Computed values

[r2SCAN+rVV10] cesium potassium bismuth arsenide (CsKBiAs) (P212121, No. 19): volume per atom = 39.5 Å^3/atom
[DFT-PBE] niobium tungsten boride (Nb2WB2) (P4/mbm, No. 127): volume per atom = 12.3 Å^3/atom
[DFT-PBEsol] rubidium potassium cadmium oxide (Rb3K7Cd3O8) (Cm, No. 8): volume per atom = 20.0 Å^3/atom
[r2SCAN+rVV10] iridium vanadium oxide (IrVO4) (P-421m, No. 113): volume per atom = 10.1 Å^3/atom
[r2SCAN+rVV10] Cs2BaF4 (Pnma): volume per atom = 26.2 Å^3/atom
[DFT-r2SCAN] Ca2C (Fm-3m): volume per atom = 20.4 Å^3/atom
[DFT-r2SCAN] PdF2 (Pbcn): volume per atom = 13.8 Å^3/atom; vs experimental value: PdF2 (P42/mnm): volume = 13.87 Å³/atom (diffraction)
[HSE06+D3] PtBrCl (Cm, No. 8): volume per atom = 25.1 Å^3/atom
[HSEsol] zinc aluminum telluride (Zn3Al2Te6) (C2, No. 5): volume per atom = 29.2 Å^3/atom
[r2SCAN+rVV10] BiCaO2Cl (Cmcm, No. 63): volume per atom = 18.2 Å^3/atom
[DFT-r2SCAN] zinc manganese oxide (ZnMn3O4) (P21, No. 4): volume per atom = 12.7 Å^3/atom
[r2SCAN+rVV10] Cs2S2 (P-62m): volume per atom = 38.7 Å^3/atom; vs experimental value: Cs2S2 (Immm): volume = 43.97 Å³/atom (diffraction)
[DFT-PBE] erbium iridium boride (Er2Ir5B4) (Fmmm, No. 69): volume per atom = 13.8 Å^3/atom
[DFT-r2SCAN] lanthanum aluminum silicide (LaAlSi) (P-6m2, No. 187): volume per atom = 23.1 Å^3/atom
[DFT-r2SCAN] layered perovskite MgRb2F4: volume per atom = 16.2 Å^3/atom
[r2SCAN+U] nickel manganese iron oxide (Ni3MnFe2O8) (R-3m, No. 166): volume per atom = 10.2 Å^3/atom
[r2SCAN+U] strontium chromium chloride (Sr2CrCl6) (C2, No. 5): volume per atom = 32.0 Å^3/atom
[r2SCAN+U] LiVSiO5 (C2): volume per atom = 11.8 Å^3/atom
[DFT-r2SCAN] lithium lanthanum rhodium oxide (LiLa4RhO8) (Cmmm, No. 65): volume per atom = 14.7 Å^3/atom
[r2SCAN+rVV10] GaAgP2S6 (P-31c, No. 163): volume per atom = 20.5 Å^3/atom
[DFT-r2SCAN] Li47N11Te7 (Cm, No. 8): volume per atom = 12.8 Å^3/atom
[DFT-PBE] AlPO4 (C2): volume per atom = 17.8 Å^3/atom; vs experimental value: AlPO4 (P3121): volume = 12.86 Å³/atom (diffraction)
[r2SCAN+U] cesium rubidium cobalt fluoride (Cs2RbCoF6) (Fm-3m, No. 225): volume per atom = 19.4 Å^3/atom
[DFT-PBE] dysprosium nickel aluminum silicide (Dy3NiAl3Si2) (P-62m, No. 189): volume per atom = 18.9 Å^3/atom